DFT results

At the DFT-LDA level, K2Mn2O3 in P21/c, #14 shows a highest spin magnetic moment among all atomic sites of 4.707 Bohr magnetons. At the PBE+U level, MgFeF4 in Cmmm, #65 (-0.75% uniaxial strain along [001]) shows a highest spin magnetic moment among all atomic sites of 3.814 Bohr magnetons, an energy difference ΔE with respect to the unstrained lattice of 0.275 meV atom⁻¹ and a uniaxial stress (+ tensile, − compressive) of -0.852 GPa. At the GGA-PBE level, BaMnSb2 in I4/mmm, #139 shows a highest spin magnetic moment among all atomic sites of 3.618 Bohr magnetons. In experiments on it, the ordered moment is 3.95 μB (for Mn, at 4 K, by neutron diffraction, on a single crystal). According to PBE+U, Rb3NaV2O7 in C2221, #20 has a highest spin magnetic moment among all atomic sites of 0.000 Bohr magnetons.